Computed values

formula & symmetry & case & functional & result & experimental value \\
\hline
HfTaTi2O8 & C2/m & - & PET-OMat-S (machine-learned potential) & shear modulus (VRH average) 98.63 GPa; E_VRH 254.9 GPa; ν_VRH 0.292; polycrystalline longitudinal elastic wave velocity vl 6.947 km/s; polycrystalline transverse sound velocity 3.763 km/s; Debye temperature from elastic constants 552.5 K & - \\
C2H7N3O2 & P-1 & pressurized to 1 GPa & r²SCAN+D3(BJ) & cell volume per atom 7.3 Å3/atom & C2H7N3O2 (P-1) at ambient pressure: volume 7.98 Å³/atom (293 K, diffraction) \\